First-principles data

Compound & Space group & Case & Method & Remark & top zone-centre optical mode [cm⁻¹] & lab value \\
\hline
SrAl2Y & Fm-3m & - & LDA & without LO-TO splitting & 217 & - \\
MgCd2S3 & I-4m2 & - & PET-OMAD-S (machine-learned potential) & without LO-TO splitting & 344 & - \\
AuBO$_{2}$ & I$\bar{4}$2d, tetragonal & - & MACE-MPA-0 (machine-learned potential) & without LO-TO splitting & 859 & - \\
LiO$_{2}$ & P2$_{1}$/c, monoclinic & - & HSE06 & without LO-TO splitting & 1316 & - \\
AgBi$_{3}$S$_{6}$ & P$\bar{1}$, triclinic & - & r2SCAN & doubtful: differences from other cells or methods may come from unequal k-meshes, smearings or other settings; without LO-TO splitting & 325 & - \\
WH & P6$_{3}$/mmc, hexagonal & -3% biaxial strain in the (0001) plane & MACE-MPA-0 (machine-learned potential) & without LO-TO splitting & 1167 & - \\
RaSrBr$_{4}$ & R$\bar{3}$m, rhombohedral & +3% biaxial strain in the (0001) plane, other dimensions held & PBEsol & without LO-TO splitting & 109 & - \\
Mg$_{3}$AuAg$_{2}$ & P4/mmm, tetragonal & - & EAM (force field) & without LO-TO splitting & 280 & - \\
YRh$_{2}$NiB & P4/mmm, tetragonal & - & PBEsol & without LO-TO splitting & 547 & - \\
Nb$_{4}$N$_{2}$PAs & P$\bar{6}$m2, hexagonal & - & PBEsol & without LO-TO splitting & 530 & - \\
Mg$_{2}$Hg$_{2}$SSe$_{3}$ & P3m1, trigonal & -3% biaxial strain in the (10-10) plane, other dimensions held & PBEsol & without LO-TO splitting & 365 & - \\
orthorhombic perovskite BaTiO$_{3}$ & - & +3% shear strain between [010] and [001] & r2SCAN & without LO-TO splitting & 554 & unstrained BaTiO3 (Amm2): highest zone-centre phonon = 532 cm⁻¹ (Raman scattering) \\